{"formula": "Th3Si2", "sg": "P4/mbm", "case": "(101) surface, 3.6 Å film", "xc": "GGA-PBEsol", "surface energy σ [J m⁻²]": 1.76}
{"formula": "trigonal Sn2SeS3", "sg": "P-3m1", "case": "2D form, 3L", "xc": "LDA", "ionization potential [eV]": 6.58}
{"formula": "orthorhombic MgAgN(010) slab", "sg": "Pnma", "case": "thickness t = 3.6 Å", "xc": "GGA-PBEsol", "avg. NN distance rNN [Å]": 2.112, "extent of the slab's atomic coordinates along the surface normal [Å]": 2.691, "shortest interatomic distance d_min [Å]": 2.041}
{"formula": "orthorhombic PtPdSi2(100) slab", "sg": "Pmn21", "case": "thickness t = 5.3 Å", "xc": "AM05", "remark": "doubtful: it includes the strain energy of another functional's geometry", "surface energy σ [J m⁻²]": 1.60}
{"formula": "monoclinic TaNbO5", "sg": "Pm", "case": "P_O (site 5 of 5), 1 out of 20", "xc": "GGA-PBE", "net spin magnetization integrated over the cell [μ_B]": 0.999, "highest spin moment of any atom [μ_B]": 0.348}
{"formula": "monoclinic Sb4Se3Te3", "sg": "C2/m", "xc": "PET-OMAD-S+D3(BJ) (machine-learned potential)", "remark": "without LO-TO splitting", "highest phonon wavenumber at q = 0 (without LO–TO splitting) [cm⁻¹]": 184}
{"formula": "orthorhombic Mg3Zn2O5", "sg": "Immm", "xc": "MACE-MPA-0 (machine-learned potential)", "formation energy from the elements [eV/atom]": -2.27}
{"formula": "monoclinic Co3Ni2Si10", "sg": "C2/m", "xc": "r2SCAN+rVV10", "remark": "doubtful: it includes the strain energy of another functional's geometry", "formation energy from the elements [eV/atom]": -0.44}
{"formula": "hexagonal SrAu2(11-20) slab", "sg": "P6/mmm", "case": "thickness t = 12.0 Å", "xc": "r2SCAN+rVV10", "DOS near EF (about ±0.2 eV) [states/eV per atom]": 0.268}
{"formula": "triclinic Y4Al2SnPbSi4", "sg": "P-1", "xc": "MACE-MPA-0 (machine-learned potential)", "formation energy from the elements [eV/atom]": -0.50}
{"formula": "half-Heusler LaPtBi", "sg": "F-43m", "case": "neutral B interstitial, 24-atom cell, from the pure elements", "xc": "r2SCAN+D3(BJ)", "remark": "doubtful: it includes the strain energy of another functional's geometry", "formation energy E_f [eV]": 3.37}
{"formula": "monoclinic Bi2Sb4Te9", "sg": "Cm", "xc": "MACE-MPA-0+D3(BJ) (machine-learned potential)", "modulus of rigidity (Hill average) [GPa]": 17.81, "E_Hill [GPa]": 46.23, "Poisson's ratio (Hill)": 0.298}
{"formula": "LiSrAl2InP4", "sg": "P-42m", "xc": "GGA-PBEsol", "atomic volume [Å3/atom]": 23.3}
{"formula": "ScInN2", "case": "(11-20)-oriented slab, t_film ≈ 8 Å, surface ∥ parent {110}_cubic, outermost N → Sb", "xc": "HSE06", "theoretical band-gap energy [eV]": 0.00}
{"formula": "rhombohedral RuVO3", "sg": "R3c", "xc": "PET-OMat-S (machine-learned potential)", "atomic volume [Å3/atom]": 10.5}
{"formula": "WSTe", "case": "2D form", "xc": "r²SCAN", "remark": "doubtful", "conduction band minimum below the vacuum level [eV]": 4.57}
{"formula": "Bi2BrCl5", "case": "2D form", "xc": "r²SCAN", "avg. NN distance rNN [Å]": 2.746, "separation of the outermost nuclei along the surface normal [Å]": 3.259, "cell parameter a [Å]": 6.995, "lattice parameter b [Å]": 12.35, "mean interatomic distance between bromine and its 2 nearest neighbouring atoms [Å]": 2.876, "mean interatomic distance between chlorine and its 2 nearest neighbouring atoms [Å]": 2.736}
{"formula": "PdAuSn8", "case": "(010)-oriented slab, thickness t ≈ 12 Å (ordered-cell indices), In substitution at the outermost Sn sites", "xc": "GGA-PBE", "remark": "doubtful", "DOS near EF (about ±0.2 eV) [states/eV per atom]": 0.437}
{"formula": "tetragonal MnFe6Co", "sg": "P4/mmm", "case": "Cu_Co, 1 out of 4", "xc": "GGA-PBE", "cell parameter a [Å]": 5.672, "c-axis lattice parameter [Å]": 2.829, "average distance from the dopant site to its 8 nearest neighbors [Å]": 2.489, "relative change in volume per atom [%]": 0.016}
{"formula": "orthorhombic Pb5Sn2S4Se3", "sg": "Imm2", "case": "P_S (site 3 of 4), P doping level: 12.5%", "xc": "GGA-PBEsol", "theoretical gap between the highest occupied and lowest unoccupied levels [eV]": 0.000}
{"formula": "monoclinic GeSi5C5Sn", "sg": "Cm", "case": "V_Si (q = 0) (site 5 of 5), 36-atom cell, chemical potentials of the pure elements", "xc": "GGA-PBE", "remark": "doubtful: it includes the strain energy of another functional's geometry", "formation energy E_f [eV]": -0.85}
{"formula": "tetragonal Nb3MoCN2(100) slab", "sg": "I4mm", "case": "thickness t = 6.5 Å", "xc": "r²SCAN", "work function φ [eV]": 3.51}
{"formula": "η-MgZn2", "sg": "P63/mmc", "case": "(10-10) surface, 13.4 Å film", "xc": "r²SCAN", "surface energy σ [J m⁻²]": 0.89}
{"formula": "β-MoB", "sg": "Cmcm", "xc": "r²SCAN", "atomic volume [Å3/atom]": 10.3, "experimental value": "MoB (I41/amd): volume = 10.23 Å³/atom (diffraction)"}